DFT results

crystal; symmetry; theory; result; lab value
orthorhombic BaAg2SiS4; I222, No. 23; r2SCAN; "calculated density 4.560 g/cm³; ⟨d_NN⟩ 2.369 Å; length of lattice vector a 6.690 Å; unit-cell parameter b 6.922 Å; c-axis lattice parameter 8.011 Å; ⟨d_NN⟩ (S site, 3-fold coordination) 2.471 Å"; -
tetragonal ZnCdHg2Te4; P-42m, No. 111; r2SCAN; "calculated density 6.738 g/cm³; ⟨d_NN⟩ 2.732 Å; length of lattice vector a 6.458 Å; c-axis lattice parameter 6.438 Å; ⟨d_NN⟩ (Zn site, 4-fold coordination) 2.669 Å"; -
monoclinic Zr4Fe2Pd2Bi3Sb; C2, No. 5; HSE06; "calculated density 9.682 g/cm³; ⟨d_NN⟩ 2.645 Å; length of lattice vector a 13.91 Å; unit-cell parameter b 6.300 Å; c-axis lattice parameter 6.286 Å; lattice angle β of the conventional cell 116.4 °"; -
monoclinic GeSnTeSe; Cm, No. 8; PBEsol; "calculated density 6.261 g/cm³; ⟨d_NN⟩ 2.687 Å; length of lattice vector a 14.23 Å; unit-cell parameter b 4.170 Å; c-axis lattice parameter 8.813 Å; lattice angle β of the conventional cell 126.2 °"; -
trigonal RhPt2Ge2; P-3m1, No. 164; r2SCAN; "calculated density 12.81 g/cm³; ⟨d_NN⟩ 2.520 Å; length of lattice vector a 4.246 Å; c-axis lattice parameter 5.299 Å; ⟨d_NN⟩ (Ge site, 8-fold coordination) 2.630 Å"; -
orthorhombic Ti2MoSi; Ama2, No. 40; r2SCAN; "calculated density 6.090 g/cm³; ⟨d_NN⟩ 2.517 Å; length of lattice vector a 4.917 Å; unit-cell parameter b 6.961 Å; c-axis lattice parameter 7.003 Å; ⟨d_NN⟩ (Ti site, 14-fold coordination) 2.868 Å"; -
Li2TeBr6; R-3; HSE06+D3; "calculated density 4.029 g/cm³; ⟨d_NN⟩ 2.710 Å; length of lattice vector a 6.763 Å; c-axis lattice parameter 19.38 Å; mean separation ⟨d⟩ between lithium and its 6 closest neighbors 2.736 Å"; -
orthorhombic AgCu2Al4; Cmmm, No. 65; r2SCAN; "calculated density 5.363 g/cm³; ⟨d_NN⟩ 2.541 Å; length of lattice vector a 6.115 Å; unit-cell parameter b 8.381 Å; c-axis lattice parameter 4.143 Å; ⟨d_NN⟩ (Ag site, 12-fold coordination) 2.737 Å"; -
monoclinic CdHgZn2Te2Se2; P2, No. 3; HSE06; "calculated density 6.138 g/cm³; ⟨d_NN⟩ 2.594 Å; length of lattice vector a 6.127 Å; unit-cell parameter b 6.104 Å; c-axis lattice parameter 6.199 Å; lattice angle β of the conventional cell 90.11 °"; -
trigonal MgTlAsCl6; P312, No. 149; HSE06; "calculated density 3.217 g/cm³; ⟨d_NN⟩ 2.587 Å; length of lattice vector a 6.519 Å; c-axis lattice parameter 7.242 Å; ⟨d_NN⟩ (As site, 6-fold coordination) 2.501 Å"; -
trigonal HfNi2P2; P-3m1, No. 164; r2SCAN; "calculated density 8.435 g/cm³; ⟨d_NN⟩ 2.295 Å; length of lattice vector a 3.694 Å; c-axis lattice parameter 5.960 Å; ⟨d_NN⟩ (Hf site, 12-fold coordination) 2.837 Å"; -
trigonal Na2InScS4; P-3m1, No. 164; r2SCAN; "calculated density 3.331 g/cm³; ⟨d_NN⟩ 2.689 Å; length of lattice vector a 3.777 Å; c-axis lattice parameter 13.47 Å; ⟨d_NN⟩ (Na site, 6-fold coordination) 2.905 Å"; -
cubic Rb2PbCl6; Fm-3m, No. 225; r2SCAN; "calculated density 3.597 g/cm³; ⟨d_NN⟩ 2.784 Å; length of lattice vector a 10.29 Å; ⟨d_NN⟩ (Pb site, 6-fold coordination) 2.539 Å"; a = 10.22 Å (K2PtCl6 type (J1_1))
monoclinic PtNiTe4; P2/m, No. 10; r2SCAN+D3(BJ); "calculated density 8.934 g/cm³; ⟨d_NN⟩ 2.615 Å; length of lattice vector a 5.264 Å; unit-cell parameter b 3.944 Å; c-axis lattice parameter 6.841 Å; lattice angle β of the conventional cell 90.29 °"; -
Y2Se2Te; Immm; r2SCAN; "calculated density 4.776 g/cm³; ⟨d_NN⟩ 2.892 Å; length of lattice vector a 4.246 Å; unit-cell parameter b 5.644 Å; c-axis lattice parameter 13.45 Å; ⟨d_NN⟩ (Y site, 6-fold coordination) 2.924 Å"; -
Cs3AuBr2; I4/mmm; HSE06; "calculated density 4.167 g/cm³; ⟨d_NN⟩ 3.671 Å; length of lattice vector a 5.215 Å; c-axis lattice parameter 22.14 Å; ⟨d_NN⟩ (Br site, 6-fold coordination) 3.684 Å"; -
monoclinic Cu2GaAlO2Se2; C2, No. 5; r2SCAN; "calculated density 5.349 g/cm³; ⟨d_NN⟩ 2.068 Å; length of lattice vector a 7.392 Å; unit-cell parameter b 9.390 Å; c-axis lattice parameter 4.938 Å; lattice angle β of the conventional cell 131.5 °"; -
monoclinic Mg2Cd2Zn2TeSe5; Pm, No. 6; r2SCAN; "calculated density 4.746 g/cm³; ⟨d_NN⟩ 2.561 Å; length of lattice vector a 7.322 Å; unit-cell parameter b 4.231 Å; c-axis lattice parameter 10.74 Å; lattice angle β of the conventional cell 103.1 °"; -
Sc4S3O4; Amm2; r2SCAN; "calculated density 3.628 g/cm³; ⟨d_NN⟩ 2.147 Å; length of lattice vector a 7.817 Å; unit-cell parameter b 3.515 Å; c-axis lattice parameter 11.33 Å; ⟨d_NN⟩ (Sc site, 4-fold coordination) 2.101 Å"; -
Mg2Sc3AlO8; R-3m; r2SCAN; "calculated density 3.545 g/cm³; ⟨d_NN⟩ 1.987 Å; length of lattice vector a 6.120 Å; c-axis lattice parameter 14.66 Å; ⟨d_NN⟩ (Sc site, 6-fold coordination) 2.096 Å"; -
lautite (CuAsS); -; r2SCAN; "calculated density 4.898 g/cm³; ⟨d_NN⟩ 2.271 Å; length of lattice vector a 11.34 Å; unit-cell parameter b 3.770 Å; c-axis lattice parameter 5.407 Å; ⟨d_NN⟩ (S site, 4-fold coordination) 2.281 Å"; "a = 11.347, b = 3.753, c = 5.453 Å (298 K, diffraction, on the paper's own axes); CuAsS (lautite, Pna21): density = 4.9 g/cm³ (measured)"
tetragonal YCu3P; I4mm, No. 107; PBEsol; "calculated density 6.948 g/cm³; ⟨d_NN⟩ 2.408 Å; length of lattice vector a 3.839 Å; c-axis lattice parameter 10.07 Å; average distance from the Cu site to its first coordination shell 2.306 Å"; -
ZrPt2Se4Te2; P-3m1; r2SCAN+rVV10; "calculated density 8.045 g/cm³; ⟨d_NN⟩ 2.627 Å; length of lattice vector a 3.840 Å; c-axis lattice parameter 17.01 Å; ⟨d_NN⟩ (Zr site, 6-fold coordination) 2.711 Å"; -
hexagonal CoGeN2; P6_3/mmc, No. 194; r2SCAN; "calculated density 6.549 g/cm³; ⟨d_NN⟩ 1.890 Å; length of lattice vector a 2.864 Å; c-axis lattice parameter 11.39 Å; ⟨d_NN⟩ (Ge site, 2-fold coordination) 1.882 Å"; -